{"formula": "Ag5PdSn2", "sg": "Pmm2", "xc": "r2SCAN meta-GGA", "cell volume per atom [Å³/atom]": 18.3}
{"formula": "Li₃Zn₂SbO₆", "sg": "C2/m", "case": "(010) slab, film 13.4 angstroms in thickness", "xc": "DFT-LDA", "E_vac − E_CBM [eV]": 3.40}
{"formula": "LaYAl₂O₆", "sg": "R32", "case": "zirconium on the yttrium site, 1-in-4 replacement", "xc": "DFT (PBE)", "lattice parameter a [Å]": 5.351, "lattice parameter c [Å]": 13.03, "average distance from the dopant site to its 3 nearest neighbors [Å]": 2.197, "ΔV_atom/V_atom [%]": -0.218}
{"formula": "TaVC2", "sg": "R-3m", "xc": "DFT (PBEsol)", "lattice parameter a [Å]": 3.049, "lattice parameter c [Å]": 14.75, "density ρ [g cm⁻³]": 10.74, "avg. NN distance rNN [Å]": 2.129, "minimum interatomic distance [Å]": 2.110}
{"formula": "CuPt-ordered GaAlAs₂", "xc": "HSE06 hybrid DFT", "calculated widest gap in the density of states around EF [eV]": 1.741, "calculated electronic gap between occupied and empty levels [eV]": 1.741}
{"formula": "TaMoS2Se2", "sg": "P3m1", "case": "neutral S vacancy (next to 3 Mo), 24-atom cell", "xc": "DFT-LDA", "density of states N(E) averaged over approximately EF ± 0.4 eV [states/eV per atom]": 0.467}
{"formula": "HfSiC₂", "sg": "P3m1", "case": "phosphorus on the carbon site (site 3 of 6), P doping level: 16.7%", "xc": "MS2", "remark": "doubtful", "net spin magnetisation per cell [μ_B]": 0.085, "max. atomic spin moment ms [μ_B]": 0.025}
{"formula": "Ga₂AlPAs₂", "sg": "Imm2", "xc": "PET-MAD-S 1.6 (machine-learned potential)", "ΔHf [eV atom⁻¹]": -0.53}
{"formula": "Mg₃CuAg₄", "sg": "C222", "xc": "PET-OMAD-S (machine-learned potential)", "cell volume per atom [Å³/atom]": 16.6}
{"formula": "Nb₅C₂N₃", "sg": "P-6m2", "case": "neutral vacant niobium site (next to 6 C), 40-atom supercell", "xc": "DFT (PBE)", "density of states N(E) averaged over approximately EF ± 0.4 eV [states/eV per atom]": 0.352}
{"formula": "Ag₃Zn", "sg": "Pm-3m", "case": "(111) slab, film 9.2 angstroms in thickness", "xc": "DFT (PBEsol)", "specific surface energy [J/m2]": 0.99}
{"formula": "magnesium germanium nitride", "sg": "P3m1", "case": "neutral vacant nitrogen site (next to 1 Ge), 36-atom supercell", "experiment": "MgGeN2 (Pna21): band gap 4.28 eV (film, optical transmittance)", "xc": "PBE0", "calculated widest gap in the density of states around EF [eV]": 1.901, "calculated electronic gap between occupied and empty levels [eV]": 0.000}